Within DFT (r2SCAN), a (100)-oriented orthorhombic F₅K₂Ti surface in Immm, #71 (thickness t = 4.0 Å) is found to have a maximum site-projected spin moment of 0.730 μB.

Within r2SCAN+rVV10, tetragonal Ba₂CaCr₂O₆ in I4/mmm, #139 is found to have a maximum site-projected spin moment of 2.451 μB.

rhombohedral CsF₃Ni in R3m, #160 was studied in DFT (r2SCAN), where its maximum site-projected spin moment equals 1.738 μB. When CsF3Ni (P63/mmc) is measured, the ordered moment is 2.26 μB (for Ni, neutron diffraction).

Within DFT (r2SCAN), a 2D sheet of orthorhombic CrInS₃ in Cmc2₁, #36 (2-layer stack) is found to have a maximum site-projected spin moment of 2.933 μB.

Within DFT-PBEsol, I substituting for S in NaLiH2S2 in C2 (1 in 8) (remark: doubtful: the result may have an error that comes from the set-up or the analysis) is found to have a maximum site-projected spin moment of 0.082 μB.

Within DFT (r2SCAN), a neutral Ni vacancy (4-fold site) in monoclinic NiO₃Si in C2/c, #15 (40-atom host supercell) is found to have a maximum site-projected spin moment of 1.937 μB.

Within HSE12, monoclinic CrGe₂LiO₆ in C2/c, #15 is found to have a maximum site-projected spin moment of 2.564 μB. As measured, CrGe2LiO6 (monoclinic pyroxene, low-temperature, P21/c) has an ordered moment of 2.33 μB (powder, for Cr, neutron diffraction).

Within TM, cubic Ni₂O₄Sn in Fd3̄m, #227 (remark: doubtful: the cell isn't fully relaxed) is found to have a maximum site-projected spin moment of 1.570 μB.

Within r2SCAN+rVV10, monoclinic ClNi₆O₂₀V₆ in C2, #5 is found to have a maximum site-projected spin moment of 1.675 μB.

rhombohedral CrO₆ScSr₃ in R3̄c, #167 was studied in DFT-PBEsol (remark: not the ground state), where its maximum site-projected spin moment equals 2.368 μB.

hexagonal GeLiPr in P6̄2m, #189 was studied in hybrid DFT (HSE06), where its maximum site-projected spin moment equals 2.003 μB.

Within HISS, a (100)-oriented tetragonal AuBr₆Cs₂Mn surface in I4/mmm, #139 (thickness t = 3.9 Å) is found to have a maximum site-projected spin moment of 4.131 μB.

Within DFT (r2SCAN), Fe at the Cr position in orthorhombic Au₅Cr in Cmmm, #65 (1 out of 4) is found to have a maximum site-projected spin moment of 3.942 μB.

Within DFT (r2SCAN), a (110) film of K2CuO2 (about 11 Å thick (on the ordered crystal's own axes), with Co for the outermost Cu) is found to have a maximum site-projected spin moment of 2.330 μB.

monoclinic KO₃Ru in P2₁/c, #14 was studied in WC (remark: doubtful: the k-mesh, or the interpolation on it, may be too coarse), where its maximum site-projected spin moment equals 0.147 μB.

Within rVV10, a 2D sheet of orthorhombic Br₃Pu in Cmcm, #63 (1 monolayer) is found to have a maximum site-projected spin moment of 4.808 μB.

Within DFT (r2SCAN), a (010)-oriented orthorhombic BaF₄Mn surface in Cmc2₁, #36 (thickness t = 7.5 Å) (remark: not the ground state) is found to have a maximum site-projected spin moment of 4.330 μB.

P at the Se position in orthorhombic HNaSe in Ama2, #40 (1 out of 16) was studied in hybrid DFT (HSE06) (remark: doubtful: the result may have an error that comes from the set-up or the analysis), where its maximum site-projected spin moment equals 0.115 μB.

Within hybrid DFT (HSE06), tetragonal Br₂Cl₄Cs₂Os in I4/mmm, #139 is found to have a maximum site-projected spin moment of 1.610 μB.

Within DFT (r2SCAN), orthorhombic CsCu₂Np₂RbS₆ in Amm2, #38 is found to have a maximum site-projected spin moment of 3.168 μB.

Within PBEsol+SOC, rhombohedral Ba₂O₆PrSb in R3̄, #148 (remark: doubtful) is found to have a maximum site-projected spin moment of 1.763 μB and a maximum absolute local orbital moment of 1.527 μB.

Within DFT-PBEsol, Se at the I position (site 1 of 3) in orthorhombic CsI₅Rb₄ in Immm, #71 (1 out of 15) (remark: doubtful: two programs disagree under PBEsol) is found to have a maximum site-projected spin moment of 0.802 μB.

double perovskite Ca₂NiO₆W was studied in HLE16, where its maximum site-projected spin moment equals 1.501 μB. In experiments on it, the ordered moment is 1.94 μB (for Ni, at 10 K, by neutron diffraction, on a powder).

The (100) surface of Co2Ge3O8 in C2/m (9.5 Å film) was studied in r2SCAN+rVV10, where its maximum site-projected spin moment equals 2.602 μB.

Ca at the Na position in trigonal CsHNaP in P3m1, #156 (1 out of 9) was studied in DFT-PBEsol (remark: doubtful: the result may have an error that comes from the set-up or the analysis), where its maximum site-projected spin moment equals 0.096 μB.

La substituting for Ba (5-fold site) in Ba2OFAt in C2/m (1 in 12) was studied in DFT (r2SCAN) (remark: doubtful: the result may have an error that comes from the set-up or the analysis), where its maximum site-projected spin moment equals 0.058 μB.

Within DFT (LDA), a (001)-oriented triclinic Cd₂CuO₈P₂ surface in P1̄, #2 (thickness t = 13.0 Å) is found to have a maximum site-projected spin moment of 0.000 μB.

Within DFT-PBEsol, a (110)-oriented CsCl-type CoSc surface (thickness t = 13.0 Å) is found to have a maximum site-projected spin moment of 0.079 μB.

Within DFT (r2SCAN), hexagonal Mo₃Te₈V in P6̄m2, #187 is found to have a maximum site-projected spin moment of 1.240 μB.

a (110)-oriented monoclinic Mg₂MnS₆Sc₂ surface in C2/m, #12 (thickness t = 15.7 Å) was studied in DFT (r2SCAN), where its maximum site-projected spin moment equals 4.446 μB.

Within DFT (r2SCAN), RbCrS2O8 in P-3 is found to have a maximum site-projected spin moment of 2.571 μB.

Within hybrid DFT (HSE06), a (001)-oriented monoclinic AgNiO₂ surface in C2/c, #15 (thickness t = 9.9 Å) is found to have a maximum site-projected spin moment of 0.948 μB.